{"formula": "BeCdHgS3", "sg": "P3m1", "xc": "MACE-MPA-0 (machine-learned potential)", "elastic constant C44 [GPa]": 14.70, "Poisson's ratio (Hill average)": 0.363, "longitudinal speed of sound in a polycrystal [km/s]": 3.949, "transverse speed of sound in a polycrystal [km/s]": 1.832, "elastic Debye temperature [K]": 218.2}
{"formula": "gallium nitride", "xc": "r²SCAN", "elastic constant C44 [GPa]": 95.84, "Poisson's ratio (Hill average)": 0.255, "longitudinal speed of sound in a polycrystal [km/s]": 7.567, "transverse speed of sound in a polycrystal [km/s]": 4.338, "elastic Debye temperature [K]": 636.8, "expt.": "C44 = 100.1 GPa (wurtzite, 0 K, through-thickness acoustic resonance), Poisson's ratio = 0.23 (wurtzite), longitudinal speed of sound = 7.8 km/s (from the single-crystal elastic constants), transverse speed of sound = 4.444 km/s (single crystal, average of measured single-crystal elastic constants), Debye temperature = 653 K (single crystal, from elastic constants, average of measured single-crystal elastic constants)"}
{"formula": "W4Pt5Cu", "sg": "P4/mmm", "xc": "EAM (force field)", "elastic constant C44 [GPa]": 50.07, "Poisson's ratio (Hill average)": 0.414, "longitudinal speed of sound in a polycrystal [km/s]": 3.429, "transverse speed of sound in a polycrystal [km/s]": 1.311, "elastic Debye temperature [K]": 176.2}
{"formula": "V4AuCuC2", "sg": "P-6m2", "xc": "PET-OMAD-S (machine-learned potential)", "elastic constant C44 [GPa]": 72.49, "Poisson's ratio (Hill average)": 0.316, "longitudinal speed of sound in a polycrystal [km/s]": 5.799, "transverse speed of sound in a polycrystal [km/s]": 3.006, "elastic Debye temperature [K]": 442.9}
{"formula": "PtPd3Au2", "sg": "P4/mmm", "xc": "EAM (force field)", "elastic constant C44 [GPa]": 58.36, "Poisson's ratio (Hill average)": 0.395, "longitudinal speed of sound in a polycrystal [km/s]": 3.955, "transverse speed of sound in a polycrystal [km/s]": 1.651, "elastic Debye temperature [K]": 223.1}
{"formula": "Sc4Zn", "sg": "I4/mmm", "xc": "PET-OMat-S (machine-learned potential)", "elastic constant C44 [GPa]": 41.78, "Poisson's ratio (Hill average)": 0.284, "longitudinal speed of sound in a polycrystal [km/s]": 5.075, "transverse speed of sound in a polycrystal [km/s]": 2.787, "elastic Debye temperature [K]": 327.6}
{"formula": "HfTi3C2N2", "sg": "R3m", "xc": "MACE-MPA-0 (machine-learned potential)", "elastic constant C44 [GPa]": 200.1, "Poisson's ratio (Hill average)": 0.223, "longitudinal speed of sound in a polycrystal [km/s]": 8.419, "transverse speed of sound in a polycrystal [km/s]": 5.026, "elastic Debye temperature [K]": 756.2}
{"formula": "ScPtGa", "sg": "P-62m", "xc": "PET-OMat-S (machine-learned potential)", "elastic constant C44 [GPa]": 62.32, "Poisson's ratio (Hill average)": 0.315}
{"formula": "MgSc2Pt2", "sg": "P4/mbm", "xc": "PET-OMAD-S (machine-learned potential)", "elastic constant C44 [GPa]": 45.01, "Poisson's ratio (Hill average)": 0.355, "longitudinal speed of sound in a polycrystal [km/s]": 4.153, "transverse speed of sound in a polycrystal [km/s]": 1.970, "elastic Debye temperature [K]": 249.1}
{"formula": "MgTiZn", "sg": "P4/nmm", "xc": "PET-MAD-S 1.6 (machine-learned potential)", "elastic constant C44 [GPa]": 56.71, "Poisson's ratio (Hill average)": 0.262, "longitudinal speed of sound in a polycrystal [km/s]": 5.131, "transverse speed of sound in a polycrystal [km/s]": 2.912, "elastic Debye temperature [K]": 370.1}
{"formula": "chalcopyrite ZnGeSb2", "xc": "r²SCAN", "elastic constant C44 [GPa]": 41.90, "highest zone-centre vibration of the computed cell [cm⁻¹]": 229.1, "Poisson's ratio (Hill average)": 0.246, "longitudinal speed of sound in a polycrystal [km/s]": 4.161, "transverse speed of sound in a polycrystal [km/s]": 2.416, "elastic Debye temperature [K]": 262.1}
{"formula": "Zr2Pd4ZnAl", "sg": "P-3m1", "xc": "PET-OMat-S (machine-learned potential)", "elastic constant C44 [GPa]": 35.58, "Poisson's ratio (Hill average)": 0.354, "longitudinal speed of sound in a polycrystal [km/s]": 4.881, "transverse speed of sound in a polycrystal [km/s]": 2.323, "elastic Debye temperature [K]": 300.5}